crystal & symmetry & case & theory & remark & result & measured \\
\hline
V2TaNbC4 & P2/m & - & r2SCAN+SOC & - & density of electronic states g(E) within roughly 0.2 eV on either side of the Fermi level 0.404 states/eV per atom & - \\
titanium hafnium boride (TiHf2B6) & P6/mmm & - & PBEsol & - & lowest zone-center optical phonon frequency (negative if imaginary) 194.4 cm-1; ρab (phonon-limited, 300 K) 5.282 uOhm cm; phonon-limited resistivity along the c axis at 300 K 6.604 uOhm cm; electron-phonon interaction constant lambda 0.115; electron mean free path (EMFP) at 300 K 42.33 nm & - \\
hafnium silicide (Hf3Si2) & P4/mbm & - & MACE-MPA-0 (machine-learned potential) & - & volume per atom 17.9 Å^3/atom & - \\
Pd-Ag compound Pd2Ag3 & C2/m & - & PBEsol & - & elastic-constant Debye temperature TD 278.0 K & - \\
cesium sodium antimonide (CsNa2Sb) & Fm-3m & - & PET-OMat-S (machine-learned potential) & without LO-TO splitting & highest-frequency Γ mode without LO–TO splitting 122 cm-1 & - \\
Ir4SeS3F4 & R3m & - & rVV10 & - & single-crystal elastic constant C33 51.22 GPa; single-crystal elastic constant C44 9.02 GPa; highest Γ-point phonon frequency of the simulation cell 430.5 cm-1; formation energy referenced to the R3m phases of IrSF and IrSeF 0.102 meV atom⁻¹; Poisson's ratio from the Hill-averaged bulk and shear moduli 0.312 & - \\
strontium niobium oxide (SrNbO2) & R-3m & - & PET-OMat-S (machine-learned potential) & - & G_Hill 54.35 GPa; polycrystalline Young's modulus (Hill) 144.7 GPa; highest Γ-point phonon frequency of the simulation cell 427.5 cm-1; Poisson's ratio from the Hill-averaged bulk and shear moduli 0.331; polycrystalline longitudinal sound velocity 5.693 km/s; polycrystalline transverse sound velocity 2.859 km/s & - \\
Zr-Ti-Ni compound ZrTiNi & P4/nmm & - & BLYP & - & calculated bandgap 0.00 eV & - \\
Cs-Sr-Cd-Bi compound Cs2SrCdBi2 & P-4m2 & - & HSE06 & without LO-TO splitting & highest-frequency Γ mode without LO–TO splitting 138 cm-1 & - \\
ZnPSe2S & P-1 & - & HSE06+D3 & - & volume per atom 22.2 Å^3/atom & - \\
ordered Sn0.1Ge0.9 & Imm2 & - & PBEsol & - & polycrystalline transverse sound velocity 2.827 km/s; elastic-constant Debye temperature TD 323.3 K & - \\
BaPdO3 & P63mc & - & B3PW91 & - & calculated lowest direct band-gap energy E_dir 3.773 eV & - \\
Pd-Al compound PdAl2 & Fm-3m & - & r²SCAN & - & density of electronic states g(E) within roughly 0.4 eV on either side of the Fermi level 0.389 states/eV per atom & - \\
LiHgBiF6 & P3 & - & r²SCAN & - & ΔHf -2.39 eV/atom & - \\
francium potassium bromide (FrKBr2) & R-3m & - & LDA+SOC & - & volume per atom 38.7 Å^3/atom & - \\
hafnium arsenide (HfAs2) & P4/nmm & - & SevenNet-l3i5 (machine-learned potential) & - & ΔHf -0.77 eV/atom & - \\
VTaP2 & P-3m1 & - & PBEsol & - & ΔHf -0.92 eV/atom & - \\
gallium aluminum phosphide (GaAl2P3) & Pmn2_1 & - & B1WC & - & calculated lowest direct band-gap energy E_dir 2.271 eV & - \\
K2ZnSiS4 & I-4 & - & r²SCAN & doubtful & hole effective mass (harmonic mean over directions) 1.285 m_e & - \\
potassium gallium aluminum oxide (K2GaAlO4) & P2/m & - & MACE-MPA-0 (machine-learned potential) & without LO-TO splitting & highest-frequency Γ mode without LO–TO splitting 556 cm-1 & - \\
ordered Mg0.5Zn0.5O & I4_1/amd & - & DSH & - & calculated lowest direct band-gap energy E_dir 5.822 eV & Mg0.5Zn0.5O (alloy, P63mc): band gap 4.5 eV (film) \\
BaPdSnSi2 & I4mm & +1.5% shear strain between [001] and [110] & MACE-MPA-0 (machine-learned potential) & - & strain energy 0.655 meV atom⁻¹; stress in shear 0.612 GPa & - \\
Sn2Bi2STe4 & P-3m1 & - & r2SCAN+rVV10 & - & volume per atom 31.8 Å^3/atom & - \\
B3PAsSb & Imm2 & P = 6 GPa & vdW-DF & - & volume per atom 14.6 Å^3/atom & - \\